Calculated properties

AuCoGa₂La (#129) by DFT-PBEsol -> V/N 18.4 Å^3/atom
Mo₄NiRu (#156), under 2.5 GPa by SOGGA -> V/N 14.2 Å^3/atom
Br₂Cl₄Cs₂Te (#139) by DFT-HSE06 -> V/N 36.2 Å^3/atom
gold monoselenide (AuSe) (#15) by DFT-r2SCAN -> V/N 22.8 Å^3/atom [expt.: AuSe (C2/m): volume = 23.11 Å³/atom (diffraction)]
SbScSe₃ (#11) by SevenNet-l3i5+D3(BJ) (machine-learned potential) -> V/N 25.7 Å^3/atom
Al₃Pt₂Rh (#123) by DFT-r2SCAN -> V/N 14.0 Å^3/atom
AgPt₆Sc (#123) by SevenNet-l3i5 (machine-learned potential) -> V/N 16.2 Å^3/atom
V3SnO8 (P2) by PET-OMat-S (machine-learned potential) -> V/N 10.8 Å^3/atom
silicon diselenide (SiSe₂) (#164), uniaxial [11-20] strain of -1% by rev-vdW-DF2 -> V/N 21.5 Å^3/atom [expt.: unstrained SiSe2 (Ibam): volume = 28.25 Å³/atom (diffraction)]
GeMn₂ (#194), +2.25% (0001) biaxial strain by CHGNet 0.3.0 (machine-learned potential) -> V/N 13.4 Å^3/atom
Co₃Pd₂Si₅ (#123) by PET-OMat-S (machine-learned potential) -> V/N 12.2 Å^3/atom
Ga₂N₇Sc₃Y₂ (#160), under 3 GPa by DFT-r2SCAN -> V/N 11.6 Å^3/atom